Simulation summary

BiGaS$_{3}$ in Ama2 by r2SCAN+rVV10 => atomic volume 26 Å³/atom
BaRh$_{3}$Ge$_{2}$ in Imma by DFT-r2SCAN => atomic volume 18 Å³/atom
calcium chromate in I4$_{1}$/amd by DFT-r2SCAN => atomic volume 14 Å³/atom; vs experiment: volume 13.89 Å³/atom (diffraction)
α-NbPt$_{3}$ by DFT-PBEsol => atomic volume 15 Å³/atom; vs experiment: NbPt3 (P21/m): volume 15.35 Å³/atom (diffraction)
AlNbO4 in P-421m by DFT-r2SCAN => atomic volume 10 Å³/atom
NbMo2B4 in Immm by DFT-r2SCAN => atomic volume 10 Å³/atom
Ni4Pd in Immm by DFT-r2SCAN => atomic volume 12 Å³/atom
Hf$_{3}$C$_{2}$ in Fddd by DFT-r2SCAN => atomic volume 15 Å³/atom
TiTa4N5 in I4/m by DFT-r2SCAN => atomic volume 10 Å³/atom
silicon by DFT-HSE06 => atomic volume 20 Å³/atom; vs experiment: volume 20.02 Å³/atom (298 K, diffraction)
Cu$_{2}$HgSiTe$_{2}$S$_{2}$ in C2 by r2SCAN+rVV10 => atomic volume 23 Å³/atom
LaGe3 in R-3m by r2SCAN+rVV10 => atomic volume 22 Å³/atom
SrMg$_{11}$Pt in C2/m by DFT-r2SCAN => atomic volume 23 Å³/atom
Ga$_{2}$BiSe in I4$_{1}$/amd by r2SCAN+rVV10 => atomic volume 23 Å³/atom